GaBAl6P8 in P1, triclinic; PBEsol; cell volume per atom: 19.1 Å³ per atom
Ni2Cu3Al5 in P4/mmm, tetragonal; PBE; cell volume per atom: 12.8 Å³ per atom
MgZnF4 in Cmmm, orthorhombic; PET-MAD-S 1.6+D3(BJ) (machine-learned potential); cell volume per atom: 11.1 Å³ per atom
W2GeSi in P-6m2; PET-OMat-S (machine-learned potential); cell volume per atom: 15.5 Å³ per atom
Al2B3N5 in C2, monoclinic; PET-OMat-S (machine-learned potential); cell volume per atom: 7.7 Å³ per atom
AlGa7As4Sb4 in Pm, monoclinic; PET-MAD-S 1.6 (machine-learned potential); cell volume per atom: 25.8 Å³ per atom
NaCl-type cesium iodide; PBEsol; cell volume per atom: 55.8 Å³ per atom [expt.: CsI (Pm-3m): volume 47.62 Å³/atom (diffraction)]
LiSr4GaAs4 in Cm, monoclinic; PET-OMat-S (machine-learned potential); cell volume per atom: 28.4 Å³ per atom
Ni3Pt5GeSi7 in Pm, monoclinic; r2SCAN; cell volume per atom: 14.1 Å³ per atom
InSn3 in Fm-3m, cubic; PBE (remark: doubtful: the k-mesh, or the interpolation on it, may be too coarse); cell volume per atom: 27.8 Å³ per atom
rammelsbergite (NiAs2) in Pnnm; PBEsol; cell volume per atom: 16.0 Å³ per atom [expt.: volume 16.29 Å³/atom (diffraction)]
Al2AsSb in P3m1, trigonal; SCAN; cell volume per atom: 26.0 Å³ per atom
AlIn2Ga3As6 in P31m, trigonal; PBEsol; cell volume per atom: 24.6 Å³ per atom
TaNbC in P3m1; PBEsol; cell volume per atom: 13.7 Å³ per atom
niobium monoxide (NbO) in Pm-3m, cubic; PBE; cell volume per atom: 12.7 Å³ per atom [expt.: volume 12.44 Å³/atom (diffraction)]
zinc metaphosphate (ZnP2O6) in C2/c, monoclinic; PBE; cell volume per atom: 12.0 Å³ per atom [expt.: volume 11.31 Å³/atom (diffraction)]
HgLi3 in Fm-3m, cubic; PET-OMAD-S (machine-learned potential); cell volume per atom: 16.8 Å³ per atom [expt.: volume 17.65 Å³/atom (diffraction)]
Sc2TiSiO7 in Cm; rigid-ion Morse (force field); cell volume per atom: 12.5 Å³ per atom
germanium antimonide (GeSb) in Fm-3m, cubic; LDA; cell volume per atom: 23.1 Å³ per atom
InGa5P3SbAs2 in Pm, monoclinic; PW91; cell volume per atom: 24.2 Å³ per atom
MgCaO2 in R-3m; rigid-ion Morse (force field); cell volume per atom: 11.5 Å³ per atom
B3 aluminum arsenide; PET-OMAD-S (machine-learned potential); cell volume per atom: 22.9 Å³ per atom [expt.: volume 22.67 Å³/atom (diffraction)]
PbCdTe2O6 in Pm, monoclinic; PBEsol; cell volume per atom: 15.8 Å³ per atom
β-Y2Si2O7 in C2/m; PBEsol; cell volume per atom: 13.0 Å³ per atom [expt.: volume 12.92 Å³/atom (280 K, diffraction)]
BaSrZnWO6 in F-43m, cubic; PBEsol; cell volume per atom: 12.8 Å³ per atom
ZnTiMoO6 in Cm, monoclinic; LDA; cell volume per atom: 11.2 Å³ per atom
cadmium diarsenide (CdAs2) in I4122, tetragonal; LDA; cell volume per atom: 23.9 Å³ per atom
AuGe2 in Fm-3m, cubic; PBEsol; cell volume per atom: 19.9 Å³ per atom
alpha-molybdenum disilicide; PET-OMat-S (machine-learned potential); cell volume per atom: 13.6 Å³ per atom [expt.: volume 13.42 Å³/atom (diffraction)]
Y2Sc2In3N7 in Imm2, orthorhombic; PBEsol; cell volume per atom: 12.7 Å³ per atom
CoCu2 in Fm-3m; MACE-MPA-0 (machine-learned potential); cell volume per atom: 14.6 Å³ per atom
Hf2ZrS6 in R-3; optB88-vdW; cell volume per atom: 22.5 Å³ per atom